compound & expt. & functional & remark & highest zone-center phonon frequency [cm⁻¹] \\
\hline
pyrophanite (MnTiO$_3$) & highest zone-centre phonon 684 cm⁻¹ (ilmenite, ceramic, 300 K, Raman spectroscopy) & LAK & without LO-TO splitting & 667 \\
wurtzite InN & InN (F-43m): highest zone-centre phonon 457 cm⁻¹ (film, Raman scattering) & r2SCANh & without LO-TO splitting & 589 \\